According to PBE, S incorporated on the N sublattice in TiN (1-in-16 replacement) has an a-axis length of 4.303 Å, a ⟨dNN⟩ (dopant site, 6-fold coordination) of 2.342 Å and a relative change in mean atomic volume of 3.828 %.
At the PET-OMAD-S+D3(BJ) (machine-learned potential) level, ordered W0.5Mo0.5Se1.5Te0.25S0.25 in P3m1 shows an elastic constant C44 of 28.25 GPa, a highest Γ-point phonon frequency of the simulation cell of 425.3 cm^-1 and a Voigt-Reuss-Hill Poisson ratio ν_VRH of 0.237.
According to PBE, ordered CdTe0.5S0.5 in P-4m2 has a computed largest energy gap near the Fermi level of 0.420 eV and a computed ε(lowest unoccupied) − ε(highest occupied) of 0.420 eV.
At the rev-vdW-DF2 level, N substituting for C (site 1 of 2) in graphite (C) in P63/mmc (3.57% N) (remark: doubtful) shows a M_tot per cell of 0.118 μ_B and a maximum local spin moment of 0.014 μ_B.
At the PET-OMAD-S (machine-learned potential) level, rock-salt AlAs(001) (10.6 Å thick film) shows a γ_surf of 0.44 J m-2.
At the PBE level, ordered Al0.5In0.25Ga0.25P in P-42m shows a mean atomic volume of 22.1 Å3/atom.
At the PBEsol level, tetragonal BaNi2As2(100) in I4/mmm (8.2 Å thick film) shows a γ_surf of 0.79 J m-2.
At the PBE level, the (001) surface of ZnTa2O6 in C2 (11.7 Å film) (remark: doubtful: it includes the strain energy of another functional's geometry) shows a γ_surf of 1.04 J m-2.
At the PET-OMat-S (machine-learned potential) level, a neutral As self-interstitial in GaAs (in the arsenic-rich limit, using a cell of 32 atoms) shows a formation energy of 3.16 eV.
According to r2SCAN+D3(BJ), a 2D sheet of ordered Al0.25In0.75Se in P1 (4-layer) has a computed band-gap energy of 1.71 eV.
At the PBE level, the (110) surface of L10 PtZn in P4/mmm (10.2 Å film) shows an electronic density of states near the Fermi level (within about 0.2 eV) of 0.356 states/eV per atom.
According to PBE, a neutral Ir vacancy in Al2Ir in P4/mmm (24-atom host supercell) has an electronic density of states near the Fermi level (within about 0.4 eV) of 0.362 states/eV per atom.
At the PBE level, the (010) surface of HfZrSi2 in Pmc21 (5.3 Å film) shows a γ_surf of 2.25 J m-2.
At the rev-vdW-DF2 level, Pb3S2Se(11-20) in P-3m1 (8.4 Å thick film) (remark: doubtful: it includes the strain energy of another functional's geometry) shows a γ_surf of 0.44 J m-2.
According to PBEsol, TiO2 in P6222 has an enthalpy of formation of -3.04 eV/atom. In the lab, TiO2 (rutile, P42/mnm) shows a formation enthalpy of -218 kcal/mol, or -3.151 eV/atom (298 K).
At the r2SCAN level, a (110) film of LaSe (about 8 Å thick) shows a computed band-gap energy of 0.00 eV.
At the r2SCAN level, a neutral S-on-Pt antisite in Rb2PtS2 in Immm (35-atom cell) shows a computed largest energy gap near the Fermi level of 1.352 eV and a computed ε(lowest unoccupied) − ε(highest occupied) of 1.352 eV.
At the PBEsol level, the (110) surface of Li3Ag in Fm-3m (9.1 Å film) shows a computed band-gap energy of 0.00 eV.
At the PBEsol level, a neutral P-on-Sb antisite in ordered InP0.75Sb0.25 in Amm2 (32-atom host supercell, chemical potentials taken from the elemental phases) shows a formation energy of -0.59 eV.
According to r2SCAN, Nb incorporated on the W sublattice in cubic Na2WO4 (1-in-4 replacement) (remark: doubtful: it includes the strain energy of another functional's geometry) has a substitution energy of 1.89 eV.
According to PBEsol, Si2SeS3 in C2 has a ρ of 2.829 g/cm³, an average nearest-neighbor distance of 2.170 Å, an a-axis length of 10.27 Å, a lattice parameter b of 5.525 Å, a c lattice constant of 5.629 Å and a lattice angle β of the conventional cell of 121.8 degrees.
At the PET-OMat-S (machine-learned potential) level, ordered AgAl0.75In0.25Te2 in C2 shows a transverse elastic wave velocity in the polycrystal of 1.705 km/s and a θD from the mean sound velocity of 178.7 K.
According to LDA, a neutral B-on-P antisite in cristobalite-type BPO4 in I-4 (30-atom host supercell) has a M_tot per cell of 2 μ_B and a maximum local spin moment of 0.382 μ_B.
According to r2SCAN, rock-salt PbSe(001) in Fm-3m (12.4 Å thick film) has a computed band-gap energy of 1.35 eV. As measured, bulk PbSe (Fm-3m) has a band gap of 0.27 eV (powder, diffuse reflectance).
According to PBE, Al incorporated on the Cu sublattice in CuCr2Se4 in I41/amd (1-in-4 replacement) has an electronic density of states near the Fermi level (within about 0.4 eV) of 0.251 states/eV per atom, a spin polarization P close to the Fermi level of 72.81 %, a M_tot per cell of 22.15 μ_B and a maximum local spin moment of 2.920 μ_B.
At the r2SCAN level, a film, in (001) orientation, of Ca2CuO3 (about 12 Å thick, with magnesium in place of the outermost calcium) shows a computed band-gap energy of 0.00 eV.
At the PET-MAD-S 1.6 (machine-learned potential) level, a neutral Nb vacancy in ordered Ta0.5Nb0.5C in R-3m (28-atom host supercell, chemical potentials taken from the elemental phases) shows a formation energy of 3.95 eV.
At the SCAN level, Sc incorporated on the Ca sublattice in CaIn2 in P63/mmc (1-in-12 replacement) (remark: doubtful: it includes the strain energy of another functional's geometry) shows a substitution energy of 0.87 eV.
At the HSE06 level, a 2D sheet of HfSnS2Se2 in Pm (1L) (remark: doubtful: the step to a band edge, which was taken from another method's bands, may not hold here) shows an electron affinity χ of 6.11 eV.
According to PBE+D4, Li3PSe3S in Cm has a direction-averaged hole mass mh (harmonic mean) of 0.961 m_e and a mixing energy relative to Li3PS4 and Li3PSe4 in the I-42m structure of 1.029 meV/atom.
At the SevenNet-0 (machine-learned potential) level, a neutral N vacancy (site 3 of 4) in Ge2SiN4 in P21/m (28-atom host supercell, chemical potentials taken from the elemental phases) shows a formation energy of 2.05 eV.
According to AM05, ordered Al0.25In0.5Ga0.25Te0.5Se0.5 in C2 (remark: doubtful: the cell and its end members may not have kept one structure) has a mixing energy relative to In3GaTe2Se2 and Al3GaTe2Se2 in the C2 structure of 63.20 meV/atom.